Simulation summary

With LDA, we obtain for an I-on-Br substitution (next to 3 Mn) in a sheet of PbMn$_{2}$Br$_{6}$ (site fraction 1/18) an electron affinity of 4.58 eV. Calculations on the (010) HfSiC$_{2}$ surface in Pmc2$_{1}$ (18.6 Å slab) with PBEsol yield an electron affinity of 3.52 eV. Calculations on a neutral S antisite on the Ni site in gersdorffite (NiAsS) in P2$_{1}$3 (24-atom supercell) with BEEF-vdW yield a density of states within about 0.4 eV of the Fermi energy of 0.494 states/eV per atom. With r2SCAN, we obtain for ordered Cs$_{0.4}$Na$_{0.6}$Br in C2/m a ΔH$_{f}$ of -1.97 eV atom⁻¹. Calculations on the (010) ordered LiTe$_{0.5}$S$_{1.5}$ surface in P2$_{1}$/c (5.7 Å slab) with HSE06 yield a calculated VBM–CBM gap of 2.17 eV. In experiments on bulk LiTe0.5S1.5 (P21/c), the optical gap is 1.95 eV (at an unstated temperature, from the optical absorption spectrum). With BLYP, we obtain for InAu2SbBi2 in R3m a ΔH$_{f}$ of 0.02 eV atom⁻¹. With OFR2, we obtain for Pd$_{3}$AgCu$_{2}$ in P4/mmm a density of states within about 0.4 eV of the Fermi energy of 1.060 states/eV per atom. With r2SCAN, we obtain for SrPt$_{3}$Ga$_{4}$ in P4/mmm a unit cell dimension a of 4.304 Å and a length of lattice vector c of 8.248 Å. With HSE06, we obtain for the (100) Hf$_{2}$AlSi$_{2}$ surface in Immm (9.6 Å slab) (remark: doubtful: it includes the strain energy of another functional's geometry) an E$_{surf}$ of 1.83 J/m^2. Calculations on an Ag-on-Pt substitution in Rh$_{2}$Pt in P-3m1 (site fraction 1/9) with r2SCAN+SOC yield a density of states within about 0.4 eV of the Fermi energy of 1.449 states/eV per atom. Calculations on a Co-on-Rh substitution in Y$_{3}$RhZn$_{2}$ in P4/mmm (site fraction 1/4) with PBEsol yield a density of states within about 0.4 eV of the Fermi energy of 0.736 states/eV per atom, a spin polarization near the Fermi level of -1.02 %, a total spin moment per cell of 0.112 Bohr magnetons and a largest local spin magnetic moment μ$_{spin}$ of 0.202 Bohr magnetons. Calculations on a (100)-oriented film of BaMgGa$_{3}$ (approx. thickness 14 Å, Sn instead of the outermost Ga) with HSE06 yield a WF of 3.71 eV. Calculations on LiVOsSn in F-43m with r2SCAN yield a mean atomic volume of 14.8 Å3/atom. Calculations on the (11-20) ScIn$_{2}$N$_{3}$ surface in P3m1 (7.0 Å slab) with PBEsol yield an electron affinity of 3.75 eV. Calculations on MgPdGa in Pnma with PBEsol yield a bulk elastic modulus of 88 GPa. Calculations on Bi substituting for Te in SbGaS2Te in Cc (1 in 6) with LDA (remark: doubtful: it includes the strain energy of another functional's geometry) yield a substitutional energy of 0.84 eV.